DFT results

## epsilon-indium monoselenide, 2D sheet, N = 2 layers
HSE06@PBE results
theoretical minimum direct band gap: 1.738 eV
observed: InSe (P-6m2): optical gap = 1.9 eV (film, 2 layers, 300 K, photoluminescence)

## Al<sub>6</sub>NAsSb<sub>4</sub> [C2], V<sub>Sb</sub>[0] (site 1 of 4), periodic cell with 36 atoms
r2SCAN meta-GGA results
average displacement of first-nearest-neighbor atoms away from the defect site: -0.406 Å
max. displacement of host atoms: 0.631 Å

## Zr<sub>6</sub>BI<sub>12</sub> [R-3], B<sub>i</sub>[0], periodic cell with 38 atoms
BEEF-vdW results
mean density of states in a window of roughly ±0.4 eV centred on E<sub>F</sub>: 0.324 states/eV per atom

## La2Pd2In [P4/mbm], (100) surface, 7.8 Å film
r2SCAN meta-GGA results
work function Φ: 2.69 eV

## PdIn<sub>2</sub> [C2/m], Ge<sub>In</sub> (11-fold site), 1 in every 24 substituted
HSE06 hybrid DFT results
ΔE<sub>sub</sub>: 0.51 eV

## (11-20)-oriented KVSe<sub>2</sub> surface [P6<sub>3</sub>/mmc], t<sub>film</sub> = 6.9 Å
WC results
remark: doubtful: the cells may differ in a second way, such as a distortion that only some of them made, so their differences needn't come from the stated change
ionization potential: 2.86 eV

## FeIr<sub>2</sub>Rh, (100) surface slab, ~8 Å slab cut parallel to {110} of the tetragonal parent structure, with Ru occupying the outermost Fe sites
DFT (PBEsol) results
mean density of states in a window of roughly ±0.2 eV centred on E<sub>F</sub>: 1.357 states/eV per atom
electron spin polarization in an energy window around E<sub>F</sub>: -1.16 %
highest spin magnetic moment among all atomic sites: 2.449 Bohr magnetons

## (100)-oriented potassium hydrosulfide surface [Cmcm], t<sub>film</sub> = 7.0 Å
WC results
remark: doubtful: it includes the strain energy of another functional's geometry
surface energy γ: 0.16 J m-2

## PtFeO<sub>2</sub>, (11-20) surface slab, film thickness ~8 Å, plane indexed on the ordered lattice, Ni replacing the outermost Fe atoms
BEEF-vdW results
mean density of states in a window of roughly ±0.2 eV centred on E<sub>F</sub>: 0.865 states/eV per atom
electron spin polarization in an energy window around E<sub>F</sub>: -35.45 %
highest spin magnetic moment among all atomic sites: 1.265 Bohr magnetons

## CuAl2AsSe2 [F222]
vdW-DF-C09 results
electron effective mass m*: 0.14 m0

## Ba<sub>2</sub>LuInO<sub>5</sub> [Cm]
DFT (PBEsol) results
remark: doubtful
directional harmonic mean hole mass ⟨1/m<sub>h</sub>*⟩⁻¹: 2.880 m0

## Ta<sub>6</sub>Nb<sub>5</sub> [C2/m]
HISS results
theoretical bandgap: 0.00 eV

## (100)-oriented LaSnO surface [P4/nmm], t<sub>film</sub> = 10.1 Å
HSE06 hybrid DFT results
remark: doubtful
work function Φ: 2.79 eV

## Rb3KZn2Ge2 [Pm], Ba substituting for Rb (site 3 of 3), 1 in 12
r2SCAN meta-GGA results
ΔE<sub>sub</sub>: -0.23 eV

## CoNiCu<sub>3</sub> [Imm2]
HSE06 hybrid DFT results
net magnetic moment μ: 0.52 μB per atom

## Ni<sub>3</sub>Ga<sub>2</sub>Al [P-3m1]
r2SCAN meta-GGA results
mean density of states in a window of roughly ±0.2 eV centred on E<sub>F</sub>: 0.418 states/eV per atom

## Ca2Au2Cu [Immm], (100) surface, 6.3 Å film
TM results
theoretical bandgap: 0.00 eV

## Zr<sub>2</sub>V<sub>2</sub>MoIr [Cmcm]
PET-OMAD-S (machine-learned potential) results
mean atomic volume: 16.4 Å³ per atom

## BiSb<sub>2</sub>GaTe<sub>6</sub> [Cm], 2D sheet, 1-layer
r²SCAN+D3(BJ) results
electron affinity χ: 4.41 eV

## Cs<sub>2</sub>BeO<sub>2</sub> [C2/m], H<sub>i</sub>[0], periodic cell with 30 atoms
DFT-LDA results
theoretical largest energy gap near the Fermi level: 2.059 eV
theoretical energy separation between the highest filled and lowest empty states: 0.000 eV

## YWN3 [C2/m], (010) surface, 3.6 Å film
SevenNet-0 (machine-learned potential) results
surface energy γ: 0.95 J m-2

## ScIn<sub>2</sub>S<sub>4</sub> [Imma], V<sub>Sc</sub>[0], 28-site supercell, all Δμ = 0 relative to the elemental phases
optB88-vdW results
remark: doubtful: it includes the strain energy of another functional's geometry
E<sub>form</sub>: 3.71 eV

## (001)-oriented TaAsTe surface [Immm], t<sub>film</sub> = 19.3 Å
r²SCAN+SOC results
mean density of states in a window of roughly ±0.2 eV centred on E<sub>F</sub>: 0.531 states/eV per atom

## yttrium(III) telluride [Fddd], Sc<sub>Y</sub> (site 1 of 2), 1 in every 16 substituted
r2SCAN meta-GGA results
lattice parameter a: 8.753 Å
unit-cell parameter b: 12.32 Å
lattice constant c: 26.07 Å
mean distance between the dopant and its 6 nearest neighbours: 2.975 Å
ΔV/V (per-atom volumes): -0.787 %